Calculations on NaF2H (P63/mmc) with DFT-PBEsol yield an E$_{form}$ of -2.29 eV/atom. Experiment gives NaF2H (R-3m) a formation enthalpy of -920.5 kJ/mol (298.15 K, evaluated thermochemical table). With DFT-r2SCAN, we obtain for ZnLaCaSbO$_6$ (Cm) (remark: doubtful) an orientationally averaged effective hole mass (harmonic average) of 0.972 m_0. Calculations on Mo$_2$V$_3$ (R$\bar{3}$m) (-1.5% [0001] uniaxial strain) with DFT-PBEsol yield a cell volume per atom of 13.8 Å³/atom. Calculations on ordered Si$_{0.5}$Ge$_{0.5}$ (P$\bar{6}$m2) with DFT-PBEsol yield a cell volume per atom of 21.2 Å³/atom. Calculations on dicobalt carbide (Pnnm) (+2.4% [100] uniaxial strain) with DFT-PBEsol yield an electronic density of states near the Fermi level (within about 0.2 eV) of 1.001 states/eV per atom, an energy relative to the unstrained structure of 3.506 meV atom⁻¹ and an axial stress under uniaxial loading (tensile positive) of 5.280 GPa. With BEEF-vdW, we obtain for ZnCa$_2$Te$_2$S (Immm) an E$_{form}$ of -1.28 eV/atom. Calculations on SrRaSe$_2$ (R$\bar{3}$m) with DFT-PBEsol yield a lowest optical-branch frequency at the BZ center (negative for an imaginary mode) of 71.72 1/cm, a ⟨ε$_∞$⟩ of 5.434, a long-wavelength refractive index n$_∞$ averaged over polarisation directions of 2.331 and a birefringence (n$_e$ − n$_o$) of 0.018. Calculations on ZnCa$_3$O$_4$ (Cmmm) with DFT-r2SCAN yield a cell parameter a of 6.557 Å, a lattice constant b of 9.385 Å, a lattice parameter c of 3.303 Å, a density of 4.078 g/cm³, a ⟨d$_{NN}$⟩ of 2.306 Å and a d$_{min}$(Zn–first shell) of 2.259 Å. With AM05, we obtain for In$_3$SbSe$_2$ (Immm) (at 0.5 GPa) a cell volume per atom of 25.3 Å³/atom. With SevenNet-l3i5 (machine-learned potential), we obtain for Hg$_5$MgSe$_4$Te$_2$ (P31m) an elastic stiffness c44 of 9.62 GPa, an ω$_{max}$(Γ) of the simulation cell of 234.4 1/cm, a Voigt-Reuss-Hill Poisson ratio ν$_{VRH}$ of 0.378, a longitudinal wave speed c$_L$ in a polycrystal of 2.733 km/s, a polycrystalline transverse sound velocity of 1.211 km/s and an elastic-constant Debye temperature T$_D$ of 127.6 K. Calculations on ordered Zr$_{0.5}$Ti$_{0.5}$B$_2$ (P6/mmm) (periodic 2/2 multilayer) with DFT-r2SCAN yield an electron-phonon resistivity at 300 K of 6.7 uOhm cm. With SevenNet-0 (machine-learned potential), we obtain for Ag$_5$Ba$_2$SbSe$_5$S (Cm) a cell volume per atom of 26.3 Å³/atom. Calculations on η-Sn$_4$Au (Ccce) (-0.8% [001] uniaxial strain) with DFT-PBEsol yield a cell volume per atom of 24.8 Å³/atom. In experiments on unstrained Sn4Au (Aea2), the volume is 24.84 Å³/atom (diffraction). With HSEsol, we obtain for AuPdTi (I4mm) ((110) in-plane biaxial strain of -0.5%) a cell volume per atom of 15.3 Å³/atom. Calculations on SnHfSe$_2$Te$_2$ (C2/m) ((100) in-plane biaxial strain of +2%) with r²SCAN+D3(BJ) (remark: without LO-TO splitting) yield a highest Γ-point phonon frequency of 195 1/cm. Calculations on AlGa$_3$PN$_3$ (Pm) (uniaxial ε_[100] = +1.6%, ε$_⊥$ = 0) with DFT-r2SCAN (remark: without LO-TO splitting) yield a highest Γ-point phonon frequency of 622 1/cm. With DFT-PBEsol, we obtain for Al$_4$CN$_2$O (I$\bar{4}$2m) (at 9 GPa) a lowest optical-branch frequency at the BZ center (negative for an imaginary mode) of 300.0 1/cm, a lattice thermal conductivity at 300 K, averaged over x, y and z of 128.0 W m⁻¹ K⁻¹, a κ$_L$ perpendicular to c at 300 K of 129.5 W m⁻¹ K⁻¹, a c-axis lattice thermal conductivity at 300 K of 124.9 W m⁻¹ K⁻¹ and an average κ$_L$ at 300 K (isotopically pure) of 128.2 W m⁻¹ K⁻¹. Calculations on ZrGe (Cmcm) (-3% biaxial strain in the (001) plane) with OFR2 yield an electronic density of states near the Fermi level (within about 0.2 eV) of 0.342 states/eV per atom, a Fermi-surface average of v$_F$ of 4.174 10⁵ m/s, an energy relative to the unstrained structure of 25.23 meV atom⁻¹ and an average of the two in-plane principal stresses (tension taken as positive) of -7.451 GPa. Calculations on TiV2Co6Sn3 (Immm) (at 16 GPa) with DFT-r2SCAN (remark: without LO-TO splitting) yield a highest Γ-point phonon frequency of 311 1/cm. Calculations on ZnHf$_4$C$_2$P (P$\bar{6}$m2) with DFT-r2SCAN yield a theoretical band-gap energy of 0.00 eV. With DFT-r2SCAN, we obtain for IrAgSrGe$_2$ (I$\bar{4}$m2) a bulk resistivity × MFP, c direction of 15.41 10⁻¹⁶ Ω m². With DFT-PBEsol, we obtain for Co$_5$NbTi$_4$ (P4/mmm) an E$_{form}$ of -0.36 eV/atom. Calculations on Sc2PdRh (P4/mmm) with DFT-PBEsol yield an elastic stiffness c13 of 115.7 GPa, an elastic stiffness c33 of 179.2 GPa, an elastic stiffness c44 of 55.34 GPa, a direction-averaged Drude plasma frequency of 5.409 eV, an in-plane Drude plasma frequency of 4.764 eV and a Drude ħω_p (c-axis component) of 6.510 eV. Calculations on vanadium diboride (R$\bar{3}$m) with DFT-PBEsol yield an electronic density of states near the Fermi level (within about 0.2 eV) of 0.495 states/eV per atom, a Fermi-surface average of v$_F$ of 4.261 10⁵ m/s, an arithmetic mean of the Voigt and Reuss shear moduli of 170.9 GPa, an aggregate Young's modulus Y (VRH) of 418.3 GPa, an elastic stiffness c11 of 393.6 GPa and an elastic stiffness c12 of 191.8 GPa. Measurements on VB2 (P6/mmm) find a Young's modulus of 510 GPa. Calculations on Rb2Sc2F4BrCl3 (I4mm) with DFT-PBEsol yield a bulk modulus of 43 GPa. With PET-OMAD-S (machine-learned potential), we obtain for AlIn$_3$N$_2$SbP (Cm) a cell volume per atom of 20.5 Å³/atom. With DFT-r2SCAN, we obtain for Zr2TiCu (P4/mmm) (remark: without LO-TO splitting) a highest Γ-point phonon frequency of 236 1/cm. Calculations on AgHS (Aem2) (-0.75% biaxial strain in the (100) plane) with HSE06+D3 yield a theoretical band-gap energy of 3.01 eV. Calculations on r-boron nitride (at 4 GPa) with MN12-SX yield a theoretical band-gap energy of 5.24 eV. Experiment gives BN (3-layer polytype, R3m) at ambient pressure an optical gap of 5.95 eV (8 K, micro-photoluminescence). With DFT-HSE06, we obtain for TiHf$_2$Hg (P4/mmm) an E$_{form}$ of -0.08 eV/atom. With rVV10, we obtain for Pd$_2$Ta (Immm) an electronic density of states near the Fermi level (within about 0.2 eV) of 0.619 states/eV per atom and a Fermi-surface average of v$_F$ of 4.947 10⁵ m/s. Calculations on SnCo$_3$Fe$_2$ (P$\bar{3}$m1) (using the Fe$_2$Co$_3$Ge cell parameters) with PBEsol+DMFT yield a highest long-lived on-site d-electron moment in the paramagnetic (PM) phase of 2.491 μB and a maximum equal-time d-shell moment of 2.712 μB.